Computed values

Within PBE, Ga3O6Sc (R3) is found to have a shear modulus (Hill average) of 78.23 GPa, a Young's modulus (Hill average) of 205.8 GPa, an elastic constant C11 of 323.6 GPa, an elastic constant C12 of 155.7 GPa, an elastic constant C13 of 110.2 GPa and an elastic constant C33 of 284.3 GPa.
Within vdW-DF-C09, MgSn3O4 (I4mm) is found to have a mean electron mass of 0.31 m_e.
Within PET-OMAD-S (machine-learned potential), the (11-20) surface of GaAlNAs (P3m1) (5.4 Å film) is found to have a surface energy of 0.46 J/m2.
The (001) surface of CrSi (P213) (6.8 Å film) was studied in r2SCAN (remark: doubtful: it includes the strain energy of another functional's geometry), where its surface energy equals 2.21 J/m2.
Br5Cs4HfI7Zr (P1) was studied in PBEsol (remark: doubtful), where its mean electron mass equals 1.22 m_e.
Within HSEsol, the (11-20) surface of Al2PAs (R3m) (11.9 Å film) is found to have an ionization energy of 5.99 eV.
A 2D form of GaIn3Se2Te2 (Cm) (2-layer slab) was studied in PBE0@PBE, where its theoretical band gap equals 1.93 eV.
Within PBEsol, N substituting for C (next to 6 Zr) in Zr3NbC4 (R-3m) (1 in 16) is found to have a density of states within about 0.4 eV of the Fermi level of 0.246 states/eV per atom.
Neutral V_Ga (site 2 of 2) in AlGaN2 (P3m1) (calculated in a cell of 32 atoms) was studied in PBE, where its mean outward shift of the defect site's first shell of neighbours equals 0.181 Å and its largest shift of a host atom equals 0.211 Å.
A 2D form of MoS2Se2W (in-plane strain εxx = εyy = +2.25%) was studied in HSE06, where its ionization energy equals 5.95 eV.
Within PET-OMat-S (machine-learned potential), neutral Mo_Se (site 4 of 4) in Mo3Se8W (Pmm2) (24-atom cell, chemical potentials of the pure elements) (remark: doubtful: it includes the strain energy of another functional's geometry) is found to have a defect formation energy of 4.77 eV.
Within PBEsol, I substituting for Cl in K3BaSe2Cl (P4/mmm) (1 in 4) is found to have a substitution energy of 0.96 eV.
Within PBE, the (11-20) surface of ScAlN2 (R3m) (6.6 Å film) is found to have a theoretical band gap of 1.94 eV.
In experiments on CdF2 (Fm-3m), the formation enthalpy is -700 kJ/mol (298 K, thermochemical tables). fluorite CdF2 (Fm-3m) was studied in PET-MAD-S 1.6+D3(BJ) (machine-learned potential), where its energy of formation equals -2.53 eV/atom.
Within PBEsol, AlAu4Ga7 (Amm2) is found to have a lattice constant a of 4.249 Å, a lattice constant b of 8.584 Å and a lattice constant c of 12.26 Å.
Within PBE, neutral V_C (site 1 of 3) in B2C4Li (Amm2) (calculated in a cell of 28 atoms) is found to have a density of states within about 0.4 eV of the Fermi level of 0.090 states/eV per atom.
the orthorhombic MgN2Si(100) surface (Pna2_1) (13.3-Å-thick slab) was studied in SevenNet-l3i5 (machine-learned potential), where its surface energy equals 1.90 J/m2.
A neutral Ga vacancy in a sheet of GaSe (36-atom cell) was studied in r2SCAN, where its height between the outermost atoms equals 4.777 Å, its mean outward shift of the defect site's first shell of neighbours equals -0.603 Å and its largest shift of a host atom equals 1.180 Å.
Within PBEsol, neutral Mo_Ti in Mo3N4Ti (P6_3/mmc) (calculated in a cell of 32 atoms) is found to have a density of states within about 0.4 eV of the Fermi level of 0.453 states/eV per atom.
Experimentally, Fe (Im-3m) has a mean surface energy of 2.1 J/m² (generally measured just below the melting point). Within PBE, the bcc Fe(110) surface (Im-3m) (7.9-Å-thick slab) (remark: doubtful: it includes the strain energy of another functional's geometry) is found to have a surface energy of 2.54 J/m2.
The (110) surface of BC2N (P2221) (7.7 Å film) was studied in PBEsol, where its surface energy equals 3.29 J/m2.
Within PET-OMat-S (machine-learned potential), neutral V_Si (site 3 of 8) in GeSi15 (Amm2) (in the germanium-rich limit, using a cell of 32 atoms) is found to have a defect formation energy of 3.29 eV.
When RhSn (P213) is measured, the volume is 16.92 Å³/atom (diffraction). RhSn (P213) was studied in PET-OMat-S (machine-learned potential), where its volume equals 17.6 Å³/atom.
Within PBE+D3(BJ), the 3C-CSi(110) surface (F-43m) (7.7 Å film with H-terminated surfaces) is found to have an electron affinity of 2.86 eV.